DFT results

MgBe2Te3 [Cc], (010) surface plane, 12.6 Å thin film; HISS (remark: doubtful: it includes the strain energy of another functional's geometry); surface energy 0.41 J/m^2
double perovskite La2ZnTiO6, Cl replacing O (Cl_O) (site 3 of 3), 1 in every 24 substituted; r²SCAN50 (remark: doubtful); computed largest spacing between adjacent energy levels near the Fermi level 6.053 eV; vs lab value: undoped La2ZnTiO6 (P21/c): band gap = 3.9 eV (powder, diffuse reflectance)
Pb2FeTaO6 [Amm2]; r2SCAN meta-GGA (remark: not the ground state); lattice parameter a 8.040 Å; cell length b 5.685 Å; cell parameter along the c axis 5.743 Å
BaYb2NiO5, thin film exposing the (100) face, roughly 7 Å in thickness, outermost Ni sites occupied by Pt; DFT (PBEsol); highest spin moment of any atom 0.816 μB